DFT results

Q: What does PBE give for MoSi2-type AlAu2?
A: The near-Fermi-level density of states (DOS, window half-width ≈ 0.2 eV) is 0.241 states/eV per atom and the avg. Fermi velocity vF is 11.37 10⁵ m/s.

Q: What does r²SCAN give for NbReS2Se2 [R3m]?
A: The near-Fermi-level density of states (DOS, window half-width ≈ 0.2 eV) is 0.561 states/eV per atom.

Task: estimate the PBEsol result for N2Zr3 [No. 167] (biaxial ε∥ = -0.5%, (10-10) plane).
Answer: calculated Eg 0.0 eV

Q: What does PBE+D3(BJ) give for HfSnTe6Zr [No. 156]?
A: The density ρ is 7.202 g/cm^3, the average nearest-neighbor distance is 2.904 Å, the a-axis lattice constant is 3.958 Å, the length of lattice vector c is 19.61 Å and the mean Te-site bond distance (CN = 3) is 2.904 Å.

Q: What does PBEsol give for ordered Cd0.5Mg0.5Te [No. 156] (biaxial ε∥ = +1.6%, (0001) plane)?
A: The a-axis lattice constant is 4.649 Å, the length of lattice vector c is 7.362 Å, the density ρ is 4.723 g/cm^3, the average nearest-neighbor distance is 2.809 Å, the minimum distance from Mg to its nearest neighbors is 2.802 Å and the longest Mg–X distance (X = first-shell neighbor) is 2.809 Å.

Task: estimate the HSE06 result for a freestanding sheet of PtTe2.
Answer: calculated direct gap Eg,dir 1.429 eV

Q: What does PBEsol give for vacancy-ordered double perovskite Cl6Cs2W?
A: The compression modulus is 15 GPa.

Task: estimate the HSE06@PBE result for Br2ClGe3I6Rb3 [No. 8] (biaxial ε∥ = -0.75%, (001) plane).
Answer: calculated direct gap Eg,dir 0.971 eV

Q: What does GW (G0W0@PBE) give for WSSe [R3m]?
A: The calculated Eg is 1.1 eV.
Measurements on WSSe (R3m) find an optical gap of 1.77 eV (film, 1 layer, 295 K, micro-photoluminescence peak).

Task: estimate the SevenNet-l3i5 (machine-learned potential) result for Ga2InS6Sc [No. 164] (remark: without LO-TO splitting).
Answer: top zone-centre optical mode 346 cm^-1

Q: What does PBEsol give for cubic double perovskite MnO6Sr2W?
A: The magnetic moment is 0.4 μ_B/atom.

Q: What does PBE give for ordered Mg0.5Cd0.5 [No. 156] ((0001) biaxial strain, ε∥ = +4.5%, ε⊥ = 0)?
A: The average nearest-neighbor distance is 3.123 Å, the minimum distance from Mg to its nearest neighbors is 3.118 Å and the longest Mg–X distance (X = first-shell neighbor) is 3.370 Å.

Q: What does MACE-MPA-0 (machine-learned potential) give for NiRuSi4 [No. 123] (remark: doubtful: it relaxed to a cell whose proportions differ from the given one's by over 8%; without LO-TO splitting)?
A: The top zone-centre optical mode is 394 cm^-1.

Task: estimate the PBEsol result for Heusler AlRu2Ti.
Answer: V/N 14 Å³/atom

Q: What does RPBE give for AlCo2Ti [No. 123] (-4.5% strain along the [001] axis, no transverse cell relaxation)?
A: The magnetic moment is 0.2 μ_B/atom.
Measurements on unstrained AlCo2Ti (L2_1 Heusler, Fm-3m) find a saturation moment per atom of 0.185 μB.

Q: What does SevenNet-l3i5 (machine-learned potential) give for Fe3Co [Cmmm] (+3% uniaxial strain along [010])?
A: The strain energy is 4.381 meV atom⁻¹ and the applied uniaxial stress (σ > 0 for tension) is 4.619 GPa.

Task: estimate the PBEsol result for pyrite RuS2 [Pa-3] (at 6 GPa).
Answer: V/N 14 Å³/atom
Measurements on RuS2 (Pa-3) at ambient pressure find a volume of 14.72 Å³/atom (diffraction).

Q: What does MACE-MPA-0 (machine-learned potential) give for Cu3Mn5 [No. 139] (remark: not the ground state)?
A: The E_form is 0.2 eV/atom.

Task: estimate the PBE0@PBE result for AlSb.
Answer: calculated direct gap Eg,dir 2.567 eV
In experiments on it, the smallest direct gap is 2.22 eV.

Q: What does r²SCAN give for HfN4Nb3 [No. 44] (biaxial ε∥ = +1%, (100) plane)?
A: The V/N is 11 Å³/atom.

Q: What does PBE give for NiO [No. 225] (biaxial ε∥ = -2%, (110) plane)?
A: The V/N is 9 Å³/atom.
Experiment gives unstrained NiO (Fm-3m) a volume of 9.12 Å³/atom (diffraction).

Task: estimate the PBE result for ordered CdSe0.5Te0.5 [No. 187] (under 3 GPa pressure).
Answer: V/N 25 Å³/atom

Task: estimate the PET-MAD-S 1.6 (machine-learned potential) result for TaNbCN [P3m1] (-1.2% biaxial strain in the (0001) plane).
Answer: V/N 11 Å³/atom

Task: estimate the rVV10 result for Ba3Al2Sn2 [Immm] (remark: doubtful: it includes the strain energy of another functional's geometry).
Answer: E_form -0.5 eV/atom